With DFT (PBE), we obtain for Pr3ZnC (Pm-3m) a computed band-gap energy of 0.00 eV.
With HSE06 hybrid DFT, we obtain for 2H-Ge a computed band-gap energy of 0.40 eV.
With DFT-LDA, we obtain for Ga2S2Te (I41md) (+0.8% biaxial strain in the (001) plane) a computed band-gap energy of 1.93 eV.
With HSE06@PBE, we obtain for GaAl2N3 (Immm) (under biaxial strain of +2% in the (001) plane) a computed band-gap energy of 3.47 eV. Experiment gives GaAl2N3 (alloy, P63mc) a band gap of 4.87 eV (film, optical transmittance and reflectance).
Calculations on GaAlO3 (R3c) with HSE06@PBE yield a computed band-gap energy of 5.71 eV. In the lab, GaAlO3 (alloy, R-3c) shows a band gap of 6.45 eV (film, XPS energy-loss onset).
Calculations on HfZr3N4 (P-3m1) (pressurized to 4 GPa) with DFT (PBEsol) yield a computed band-gap energy of 0.00 eV.
With r2SCAN meta-GGA, we obtain for Y2Sc5InN8 (P4/mmm) a computed band-gap energy of 0.64 eV.
With GW (G0W0@PBE), we obtain for Cs2PdC2 (P-3m1) a computed band-gap energy of 2.38 eV.
With DFT-LDA, we obtain for ZrTiSe4 (Pmmn) (remark: doubtful: it relaxed to a cell whose proportions differ from the given one's by over 8%) a computed band-gap energy of 0.00 eV.
With DFT (PBEsol), we obtain for W2Mo2SSe7 (Cm) a computed band-gap energy of 0.72 eV.
Calculations on BaSnTi2O6 (Pmm2) with HSEsol yield a computed band-gap energy of 2.93 eV.
With PBE+D3(BJ), we obtain for Hf5S2Se8 (P-3m1) (20% unlike-species pairs, P-3m1 ordering) a computed band-gap energy of 0.28 eV. Measurements on HfS0.4Se1.6 (alloy, CdI2-type layered hexagonal, P-3m1) find a band gap of 1.35 eV (300 K, optical absorption).